formula  space group  method  mean atomic volume [Å³ per atom]  experiment
Zn3O2(CO3)  C2  r²SCAN+rVV10  10  -
PdScTe3  P-31c  r²SCAN+rVV10  27  -
MoO6RuSc  P4_2nm  DFT (r2SCAN)  11  -
Se5Y2Zn2  C222_1  r²SCAN+rVV10  26  -
O5Ta2Zn  C2/c  DFT (r2SCAN)  12  -
Cr2LaSi2  I4/mmm  DFT (r2SCAN)  19  -
GaMn2Si  Cmcm  DFT (r2SCAN)  14  -
damiaoite (In2Pt)  -  DFT (r2SCAN)  22  volume = 21.37 Å³/atom (diffraction)